DFT results

1. SrN3Br in P21/m: DD-r²SCANH calculated minimum direct band gap 6.635 eV
2. Al4BP5 in I-4m2: PBEsol (remark: without LO-TO splitting) maximum zone-center phonon frequency (no LO-TO splitting) 620 cm-1
3. VMoSi2C4 in P3m1, at 4 GPa: PBEsol+SOC density of electronic states g(E) within roughly 0.2 eV on either side of the Fermi level 0.459 states/eV per atom
4. triclinic V2Al3 in #2: HISS V/N 14.1 Å³/atom
5. rhombohedral PtTe in #160: MACE-MPA-0 (machine-learned potential) (remark: without LO-TO splitting) maximum zone-center phonon frequency (no LO-TO splitting) 162 cm-1; vs expt.: PtTe (R-3m): highest zone-centre phonon 185.1 cm⁻¹ (film, Raman)
6. orthorhombic MoPd2 in #71: PBEsol density of electronic states g(E) within roughly 0.2 eV on either side of the Fermi level 0.685 states/eV per atom, average band velocity magnitude at E_F 4.625 10⁵ m/s, polarization-averaged intraband plasma energy 5.608 eV, (ρλ)_avg over directions 8.378 10⁻¹⁶ Ω m²
7. orthorhombic KSnH in #40: r2SCAN V/N 27.7 Å³/atom
8. orthorhombic BaCu2VS4 in #23: r2SCAN calculated band gap 0.00 eV
9. Zr2Te in P63/mmc, on the lattice of Zr2Se: PBEsol lowest Γ-point phonon frequency excluding acoustic modes (imaginary reported as negative) 73.98 cm-1
10. triclinic CdIn2SeTe3 in #1: r2SCAN density ρ 5.502 g/cm3, nearest-neighbor distance averaged over all atoms 2.714 Å, lattice parameter along the a axis 6.259 Å, b-axis length 6.283 Å, cell length c 7.560 Å, avg. distance from In to its 4 NNs 2.766 Å
11. tetragonal Ag4RhCu in #97: AM05 density of electronic states g(E) within roughly 0.2 eV on either side of the Fermi level 0.463 states/eV per atom
12. orthorhombic Tl2O2ClBr in #25: DD-r²SCANH+SOC calculated band gap 2.25 eV
13. cubic V6PdSb in #200: HSE06 calculated band gap 0.00 eV
14. tetragonal AgAlSiSe4 in #82: MS-B86bl V/N 25.5 Å³/atom
15. SrBaZnN2 in I4mm: SevenNet-l3i5 (machine-learned potential) K_0 50 GPa
16. Hf6ZrTiRh4 in I4mm: PBEsol K_0 159 GPa